Calculated properties

Crystal	Symmetry	System	expt.	Theory	Remark	Result
SrHfO3	Pnma	Mn substituting for Hf, 1 in 8	-	r2SCAN+rVV10	-	substitutional energy 5.47 eV
monoclinic Fe$_{2}$Ni$_{5}$	No. 12	(100) slab, film thickness 5.0 Å	-	PBEsol	-	work function 4.83 eV
hexagonal NiCl$_{2}$ (nickel dichloride)	No. 186	-	NiCl2 (R-3m): ordered moment = 2.11 μB (for Ni)	TASK	-	largest on-site spin moment 1.595 μ_B
orthorhombic K$_{2}$PdS$_{2}$	No. 36	(010) slab, film thickness 11.5 Å	-	r2SCAN	-	ionization potential 3.17 eV
orthorhombic Fr$_{3}$KBr$_{2}$Cl$_{2}$	No. 65	-	-	HSE06	-	heat of formation -1.93 eV/atom
monoclinic Ca$_{5}$As$_{4}$P$_{4}$	No. 12	Vac$_{Ca}^{0}$ defect (site 2 of 3), 26-atom cell, μ$_{i}$ = μ$_{i}$(pure element)	-	HSE06	doubtful: it includes the strain energy of another functional's geometry	energy of formation 5.03 eV
rhombohedral WRu$_{3}$Ge$_{4}$	No. 146	Vac$_{W}^{0}$ defect, 32-atom cell, μ$_{i}$ = μ$_{i}$(pure element)	-	MACE-MPA-0 (machine-learned potential)	-	energy of formation 0.25 eV
Pb3TeO4I2	Amm2	(010) surface, 5.7 Å film	-	r2SCAN+rVV10	-	electron affinity 4.24 eV
rhombohedral Pd$_{3}$Te$_{2}$	No. 155	(0001) slab, film thickness 5.3 Å	-	HISS	doubtful: it includes the strain energy of another functional's geometry	surface energy per unit area 0.93 J m-2
rhombohedral PbAt$_{2}$	No. 166	two-dimensional structure, N = 2 layers	-	rVV10	-	ionization potential 5.85 eV
tetragonal Zr$_{2}$Ni$_{2}$Ag	No. 127	Cu$_{Ni}$ defect, 1/12 substitution	-	HSE06	-	mean density of states in a window of roughly ±0.4 eV centred on E$_{F}$ 0.575 states/eV per atom
ZrNi5Al4	P4/mmm	(110) surface, 8.2 Å film	-	PBEsol	-	mean density of states in a window of roughly ±0.2 eV centred on E$_{F}$ 0.652 states/eV per atom
orthorhombic Li$_{2}$SiO$_{3}$ (dilithium metasilicate)	No. 36	Vac$_{O}^{0}$ defect (4-fold site), 36-atom cell, μ$_{i}$ = μ$_{i}$(pure element)	-	PBEsol	-	energy of formation 5.72 eV
CaCuBi	P63mc	(10-10) surface, 8.0 Å film	-	PBEsol	-	electron affinity 3.79 eV
trigonal AgZnGa	No. 156	Al$_{Ga}$ defect, 1/9 substitution	-	PBEsol	-	substitutional energy -0.05 eV
hexagonal Nb$_{4}$AlSiC$_{2}$	No. 187	In$_{Si}$ defect, 1/4 substitution	-	BEEF-vdW	-	mean density of states in a window of roughly ±0.4 eV centred on E$_{F}$ 0.416 states/eV per atom
La6ZnBi2	P-62m	-	-	r2SCAN	-	mean density of states in a window of roughly ±0.2 eV centred on E$_{F}$ 1.383 states/eV per atom
Ca$_{3}$IrAl$_{3}$Si$_{2}$	-	slab cut parallel to the (10$\bar{1}$0) plane, ≈12-Å-thick layer with the outermost Ca substituted by Mg, indices in the ordered crystal's lattice basis	-	BLYP	-	mean density of states in a window of roughly ±0.2 eV centred on E$_{F}$ 0.482 states/eV per atom
tetragonal ordered TiTa$_{2.5}$Nb$_{0.5}$	No. 139	Ta$_{Nb}^{0}$ defect, 32-atom supercell	-	r2SCAN	-	mean density of states in a window of roughly ±0.4 eV centred on E$_{F}$ 1.438 states/eV per atom
rhombohedral Ir$_{2}$CoAl$_{4}$	No. 166	(0001) slab, film thickness 6.6 Å	-	PBEsol	-	mean density of states in a window of roughly ±0.2 eV centred on E$_{F}$ 0.524 states/eV per atom
orthorhombic Fe$_{3}$Ir$_{13}$	No. 38	Fe$_{Ir}^{0}$ defect (site 3 of 7), 32-atom supercell	-	HSE06	-	mean density of states in a window of roughly ±0.4 eV centred on E$_{F}$ 0.589 states/eV per atom; electron spin polarization in an energy window around E$_{F}$ -0.85 %; net spin magnetisation per cell 28.05 μ_B; largest on-site spin moment 3.686 μ_B
tetragonal BaFe$_{2}$C$_{2}$	No. 139	Vac$_{Ba}^{0}$ defect, 25-atom supercell	-	PBEsol	-	mean density of states in a window of roughly ±0.4 eV centred on E$_{F}$ 0.706 states/eV per atom
orthorhombic TiSnS$_{3}$Se	No. 44	(110) slab, film thickness 5.0 Å	-	r2SCAN	-	work function 5.11 eV
trigonal TaWS$_{2}$Se$_{2}$	No. 156	Sb$_{W}$ defect, 1/4 substitution	-	vdW-DF-cx	-	mean density of states in a window of roughly ±0.4 eV centred on E$_{F}$ 0.460 states/eV per atom